DFT results

[TM] Pt5Fe (P4/mmm), parallel spins: magnetic moment = 0.58 μB per atom
[r2SCAN] AuAgF6 (P312): volume = 14.5 Å³ per atom
[PBEsol+DMFT] BeMnSeTe (P3m1): computed band gap = 0.35 eV
[r2SCAN] Ba2CuO2F2 (I4/mmm), at 8 GPa: lattice constant a = 3.830 Å, lattice constant c = 14.13 Å, density = 6.539 g/cm³, mean distance to the nearest neighbour = 2.314 Å, shortest distance from Cu to its first shell of neighbours = 1.915 Å, longest distance from Cu to its first shell of neighbours = 1.915 Å
[r2SCAN] gamma-trititanium pentoxide, shear strain of +3% between the [010] and [100] directions: computed band gap = 0.00 eV; vs experiment: unstrained Ti3O5 (C2/m): band gap = 0.3 eV (single crystal, 295 K, onset of optical conductivity from polarized reflectivity)
[PBEsol] Ti2HfC4 (Immm): formation energy = -0.20 eV per atom
[OFR2] ordered Al0.5Ga0.5 (R-3m), (0001) in-plane biaxial strain of -1.5%: computed band gap = 0.00 eV
[HSE06] CuCsAs (C2/m), (100) biaxial strain, ε∥ = -1.5%, ε⊥ = 0: density of states within about 0.2 eV of the Fermi level = 0.279 states/eV per atom
[MACE-MPA-0 (machine-learned potential)] RuFeMn8Ti10 (I4/mmm): formation energy = -0.36 eV per atom
[MACE-MPA-0+D3(BJ) (machine-learned potential)] SrRhO6Br (P312): shear modulus (Hill average) = 29.70 GPa, Young's modulus (Hill average) = 77.10 GPa, elastic constant C11 = 137.5 GPa, elastic constant C12 = 59.02 GPa, elastic constant C13 = 35.54 GPa, elastic constant C33 = 74.54 GPa
[MACE-MPA-0 (machine-learned potential)] L12 Ni3Fe (Pm-3m), +1.5% biaxial strain in the (111) plane: volume = 11.4 Å³ per atom; vs experiment: unstrained Ni3Fe (Pm-3m): volume = 11.14 Å³/atom (diffraction)
[PBEsol] CuGaSe2 (copper gallium selenide) (P4_2/m): onset of strong absorption (10 per μm) = 2.422 eV, reflectance at 589 nm = 27.47 %, refractive index at 589 nm = 3.201, extinction coefficient at 589 nm = 0.067, refractive index at 193 nm = 2.020, extinction coefficient at 193 nm = 2.025; vs experiment: CuGaSe2 (I-42d): refractive index = 2.97 (single crystal, at 810 nm, at 1.53 eV)